SevenNet-l3i5 (machine-learned potential) gives intermetallic IrCo2Ni2 in P4/m, No. 83 (1 + 1 superlattice) a bulk modulus of 240 GPa.
r2SCAN gives intermetallic SrCaAu2Bi2 in P3m1, No. 156 (1 + 1 superlattice) a V/N of 28.1 Å³ per atom.
HSE06 predicts that delafossite AgAlO2 in R-3m, No. 166 has a conduction-band effective mass of 0.51 m_e.
PBEsol predicts that Hf3Zr3Ge2N in P31m (1 + 1 superlattice) has a DOS within ~0.4 eV of EF of 0.787 states/eV per atom and a maximum phonon frequency at Γ (simulation cell) of 407.8 cm⁻¹.
evGW0@r2SCAN predicts that rock-salt PbSe has a computed band gap of 0.58 eV. In the lab, it shows a band gap of 0.27 eV (powder, diffuse reflectance).
PBEsol gives intermetallic MoAu3 in I4/mmm, No. 139 a formation energy of 0.31 eV/atom.
r2SCAN gives Hf2Sc2IrNi2Zn in R-3m (2 + 2 superlattice) a volumetric mass density of 10.19 g/cm³, a ⟨dNN⟩ of 2.684 Å, a cell parameter a of 4.549 Å, a c of 22.42 Å, an average distance between Sc and its 14 nearest neighbours of 3.003 Å and an average distance between Hf and its 14 nearest neighbours of 2.960 Å.
PBEsol+DMFT predicts that Ni3Sb (nickel antimonide) in P6_3/mmc, No. 194 has a max. long-lived d moment (PM state) of 0.086 Bohr magnetons, a max. d-shell μ_inst of 0.975 Bohr magnetons and a mass enhancement m*/m of 1.510.